First-principles data

| crystal | space group | system | method | remark | result | experiment |
|---|---|---|---|---|---|---|
| calcium rhodium fluoride (Ca2RhF8) | C2/m | - | BEEF-vdW | - | net magnetic moment μ 0.09 Bohr magnetons per atom | - |
| scandium zinc gallium oxide (ScZnGaO4) | Imma | substitutional Cd on the Ga site (Cd_Ga), sublattice concentration 1/4 | r²SCAN | - | calculated largest spacing between adjacent energy levels near the Fermi level 2.520 eV; calculated HOMO-LUMO gap 0.000 eV | - |
| W4NiIr5Co6 intermetallic | P1 | short dopant–dopant distance | GGA-PBEsol | doubtful: the reference from which the result counts may be unsound | pair interaction energy E_int (negative values indicate attraction) 0.041 eV | - |
| yttrium silicide (Y3Si) | Pnma | (010) facet, 9.0 Å thick | r²SCAN | - | workfunction 3.00 eV | - |
| Nb2Ru4LiIn intermetallic | P4/mmm | - | revTPSS | doubtful: it includes the strain energy of another functional's geometry | alloy formation enthalpy from the Fm-3m parent compounds NbRu2Li and NbRu2In 31.91 meV/atom | - |
| NbCu2 intermetallic | Immm | - | r²SCAN | - | electronic DOS in a window of about ±0.4 eV centered on the Fermi energy 0.480 states/eV per atom | - |
| FePd2Au | P4/mmm | (110) surface, 7.8 Å film | PET-OMat-S (machine-learned potential) | - | γ_surf 1.41 J/m² | - |
| ScIn6GaN8 | C2/m | neutral In vacancy (site 2 of 3), 32-atom cell, from the pure elements | r2SCAN+rVV10 | - | E_form 5.01 eV | - |
| TaIr | Pmma | - | r2SCAN+rVV10+SOC | - | electronic DOS in a window of about ±0.4 eV centered on the Fermi energy 0.753 states/eV per atom | - |
| hexagonal Ti3Sn | - | - | r²SCAN | - | calculated E_g 0.00 eV | - |
| NiWO4 | P2/c | Pd substituting for Ni, 12.5% Pd | r²SCAN | not the ground state | net μ_spin per cell 12 μB; largest local spin magnetic moment μ_spin 1.676 μB | - |
| copper germanide (Cu5Ge) | C2/m | - | r²SCAN | - | ΔE_f 0.02 eV per atom | - |
| CaLa2Ni2 intermetallic | Cmmm | (110) facet, 12.1 Å thick | r²SCAN | - | average nearest-neighbor distance ⟨d_NN⟩ 2.767 Å; film thickness (nucleus to nucleus) 10.71 Å; shortest nearest-neighbor distance 2.486 Å | - |
| CdI2 | R-3m | sheet, 1 layer | HSE06+D3 | - | calculated E_g^dir 3.689 eV | CdI2 (P63mc): smallest direct gap 3.8 eV (at an unstated temperature, by optical reflectivity, on a single crystal) |
| La4Sb3Bi | I4/mmm | - | r2SCAN+SOC | - | electronic DOS in a window of about ±0.4 eV centered on the Fermi energy 0.149 states/eV per atom | - |
| CdAl4As4Se | R3m | (11-20) facet, 8.1 Å thick | HSE | - | γ_surf 0.66 J/m² | - |
| Fe5Co3Pt2 intermetallic | P4/mmm | - | SevenNet-l3i5 (machine-learned potential) | - | bulk modulus K 109 GPa | - |
| Pb4SnSe3Te2 | Cm | - | GGA-PBEsol | - | lattice parameter a 7.594 Å; unit-cell edge length b 4.396 Å; unit-cell parameter c 18.10 Å; mass density 7.990 g/cc; average nearest-neighbor distance ⟨d_NN⟩ 3.080 Å; average distance from Te to its 6 nearest neighbors 3.198 Å | - |
| magnesium zinc tungsten oxide (MgZn3W4O16) | P2 | neutral Zn-on-W antisite defect (Zn_W) (site 1 of 3), 24-atom host supercell | HSE | - | calculated largest spacing between adjacent energy levels near the Fermi level 1.743 eV; calculated HOMO-LUMO gap 0.821 eV; net μ_spin per cell 4 μB; largest local spin magnetic moment μ_spin 0.916 μB | - |
| NbV2 intermetallic | P63/mmc | (10-10) facet, 13.1 Å thick | HSE | - | workfunction 3.87 eV | - |
| IrAsTe | P21/c | (100) surface, 12.4 Å film | r²SCAN | - | γ_surf 0.74 J/m² | - |
| In4NP2As | Cm | (010) facet, 6.0 Å thick | HSE | - | IP 5.50 eV | - |
| titanium antimonide (Ti5Sb) | Cmmm | - | r2SCAN-L | - | electronic DOS in a window of about ±0.2 eV centered on the Fermi energy 1.152 states/eV per atom | - |
| Pd2In | Pnma | (010) surface, 4.2 Å film | GGA-PBEsol | doubtful: the cells may differ in a second way, such as a distortion that only some of them made, so their differences needn't come from the stated change | γ_surf 1.45 J/m² | - |
| strontium platinum palladium phosphide (Sr4PtPd5P6) | Immm | neutral Sr interstitial (Sr_i), 32-atom host supercell | optB88-vdW | - | electronic DOS in a window of about ±0.4 eV centered on the Fermi energy 0.337 states/eV per atom | - |
| lithium zirconium titanium oxide (Li4ZrTiO6) | C2 | - | SevenNet-l3i5 (machine-learned potential) | - | ΔE_f -2.66 eV per atom | - |
| L12 TiPd3 | - | substitutional Sc on the Ti site (Sc_Ti), with 11.1% scandium | r²SCAN | doubtful: the average over energy may be far from the value at the Fermi level itself, and can even change the other way | electronic DOS in a window of about ±0.4 eV centered on the Fermi energy 0.499 states/eV per atom | - |
| hafnium(III) nitride | P63/mmc | - | SevenNet-0 (machine-learned potential) | - | ΔE_f -1.77 eV per atom | HfN (Fm-3m): formation enthalpy -374 kJ/mol (298 K) |
| magnesium cadmium zinc telluride (Mg2CdZnTe4) | Amm2 | substitutional Al on the Cd site (Al_Cd), sublattice concentration 1/4 | r²SCAN | - | lattice parameter a 4.493 Å; unit-cell edge length b 9.194 Å; unit-cell parameter c 12.64 Å; ⟨d⟩ from the doped site to its 4 NNs 2.671 Å; atomic volume change ΔΩ/Ω_0 -0.498 % | - |
| scandium silver antimonide (ScAg2Sb) | P4/mmm | substitutional Hf on the Sc site (Hf_Sc), sublattice concentration 1/8 | r²SCAN | - | substitutional energy 1.05 eV | - |
| NiPdAl2 intermetallic | P21 | - | MS-B86bl | - | electronic DOS in a window of about ±0.4 eV centered on the Fermi energy 0.332 states/eV per atom | - |
| B2PAs | I-42d | (110) facet, 8.2 Å thick | HISS | - | calculated E_g 1.71 eV | - |